r2SCAN meta-GGA gives Ga2Al2N3P (R3m) (+0.5% equibiaxial strain in (0001)) an atomic volume of 12.9 Å^3/atom.

r2SCAN meta-GGA predicts that Cu5Rh7 (P3m1) has an atomic volume of 13.2 Å^3/atom.

DFT (PBEsol) predicts that CrCo2Te4 (C2/m) has an atomic volume of 19.9 Å^3/atom.

rVV10 gives C2H8N2 (P21/c) (under an applied pressure of 3 GPa) an atomic volume of 6.1 Å^3/atom. Experimentally, C2H8N2 (P21/c) at ambient pressure has a volume of 7.04 Å³/atom (296 K, diffraction).

rev-vdW-DF2 predicts that H3PO4 (Cm) has an atomic volume of 9.2 Å^3/atom. Measurements on H3PO4 (P212121) find a volume of 8.37 Å³/atom (295 K, diffraction).

PET-OMat-S (machine-learned potential) gives BaZrP2 (P4/nmm) an atomic volume of 29.0 Å^3/atom.

DFT (PBEsol) gives Mg2GeO4 (I-42d) (-3% equibiaxial strain in (001)) an atomic volume of 11.8 Å^3/atom. Experiment gives unstrained Mg2GeO4 (Fd-3m) a volume of 10.01 Å³/atom (diffraction).

DFT (PBEsol) gives Ni5Co2Ag4 (Cm) an atomic volume of 12.7 Å^3/atom.

PET-OMat-S (machine-learned potential) gives Co3Ni3GeSi5 (Pmm2) (-1% biaxial strain in the (001) plane) an atomic volume of 11.6 Å^3/atom.

DFT (PBEsol) gives Sc3Sb2Te (C2/c) (remark: doubtful: it relaxed to a cell whose proportions differ from the given one's by over 8%) an atomic volume of 24.5 Å^3/atom.

r2SCAN meta-GGA predicts that CaIrAu (Imma) has an atomic volume of 19.3 Å^3/atom.

SevenNet-l3i5 (machine-learned potential) predicts that Nb3Ti4Ge4 (Immm) has an atomic volume of 17.1 Å^3/atom.

GFN1-xTB (tight binding) gives InB3P4 (P3m1) an atomic volume of 15.3 Å^3/atom.

HSE06 hybrid DFT predicts that K2HfHF5 (Amm2) (at 4 GPa) has an atomic volume of 12.7 Å^3/atom.

DFT (PBEsol) gives Ni3P (I-4) an atomic volume of 10.6 Å^3/atom. As measured, it has a volume of 10.98 Å³/atom (diffraction).

revTPSS predicts that Co2Ni3 (I4/mmm) has an atomic volume of 10.4 Å^3/atom.

DFT (PBEsol) predicts that Nb4Fe5Ge (P4/mmm) has an atomic volume of 13.4 Å^3/atom.

r²SCAN+rVV10 predicts that HfTiSSe3 (Pm) has an atomic volume of 23.0 Å^3/atom.

SevenNet-0 (machine-learned potential) predicts that Ca2ScSbO6 (Fm-3m) has an atomic volume of 13.0 Å^3/atom.

DFT-LDA predicts that Ba2ZnSn (Imm2) has an atomic volume of 30.5 Å^3/atom.

DFT (PBEsol) gives Ga5N2PSb2 (R3m) an atomic volume of 19.4 Å^3/atom.

DFT (PBEsol) predicts that B5NAs4 (R3m) has an atomic volume of 12.2 Å^3/atom.

r2SCAN meta-GGA gives Mg5ZnSSe5 (R3) an atomic volume of 25.0 Å^3/atom.

DFT (PBEsol) gives TiPdAl (P63/mmc) an atomic volume of 14.9 Å^3/atom.

DFT (PBEsol) predicts that La2Rh4PdBi3 (P-4m2) has an atomic volume of 21.5 Å^3/atom.

DFT (PBEsol) gives V3IrN (Pm-3m) an atomic volume of 11.6 Å^3/atom.

PET-MAD-S 1.6+D3(BJ) (machine-learned potential) predicts that Sc3Ga2N5 (I-4m2) (-2.4% equibiaxial strain in (001)) has an atomic volume of 12.7 Å^3/atom.

r2SCAN meta-GGA gives Mg2NiGa3 (R-3m) an atomic volume of 15.9 Å^3/atom.

r2SCAN meta-GGA gives MoCl3 (Pm-3m) an atomic volume of 27.2 Å^3/atom. When MoCl3 (C2/c) is measured, the volume is 22.32 Å³/atom (diffraction).

PET-OMat-S (machine-learned potential) predicts that VAu5As (P4/mmm) (remark: not the ground state) has an atomic volume of 18.9 Å^3/atom.

r2SCAN meta-GGA predicts that MnAl2B2 (P4/mbm) has an atomic volume of 10.0 Å^3/atom.

DFT (PBEsol) gives CdGe2 (R-3m) (remark: doubtful) an atomic volume of 22.0 Å^3/atom.